1. HfBaTe3 (space group P63/mmc): r2SCAN meta-GGA magnetization M 0.0 μ_B/atom
2. GaHCl2 (space group C2/c): r²SCAN+D4 ΔE_f -0.9 eV per atom
3. LaAuO3 (space group Ama2): HSE06 hybrid DFT ΔE_f -1.9 eV per atom
4. RbCr3As3 (space group P21/m), no spin: r²SCAN+rVV10 ΔE_f -0.2 eV per atom
5. zircon-type LuPO4: HSE06 hybrid DFT Heyd–Scuseria–Ernzerhof (HSE06) bulk modulus B 153 GPa, shear modulus (HSE06) 73 GPa, elastic modulus E at the HSE06 level 188 GPa; vs observed: bulk modulus = 169.3 GPa (Hill average of elastic constants measured by Brillouin scattering), shear modulus = 73.3 GPa (Hill average of elastic constants measured by Brillouin scattering), Young's modulus = 192.1 GPa (Hill average of elastic constants measured by Brillouin scattering)
6. FeRb2O4 (space group Pnma): r²SCAN+U magnetization M 0.0 μ_B/atom
7. Na2SiO3 (space group Cmc21): PBE0 volume 13 Å^3/atom; vs observed: volume = 12.58 Å³/atom (diffraction)
8. CuLi5N2 (space group P6/mmm): HSE06 hybrid DFT theoretical VBM–CBM gap 1.2 eV
9. RuCrBaH6 (space group P42/mmc): r2SCAN meta-GGA ΔE_f -0.3 eV per atom
10. MgTi2N (space group P-3m1): r2SCAN meta-GGA ΔE_f -1.0 eV per atom
11. SnRb2F6 (space group P-3m1): r2SCAN meta-GGA magnetization M 0.0 μ_B/atom
12. Cu2Gd (space group Imma): r2SCAN meta-GGA shear modulus μ 21 GPa, E 58 GPa
13. KTiF5 (space group Cmcm): DFT (PBE) theoretical density 2.50 g/cc, cohesive energy 5.02 eV per atom
14. EuCsI3 (space group Pnma): r²SCAN+rVV10 ΔE_f -1.8 eV per atom
15. marcasite-type MnSb2, NSP calculation: r2SCAN meta-GGA bulk elastic modulus 103 GPa
16. O3-CoNaO2 (space group R-3m): DFT (PBE) ΔE_f -1.3 eV per atom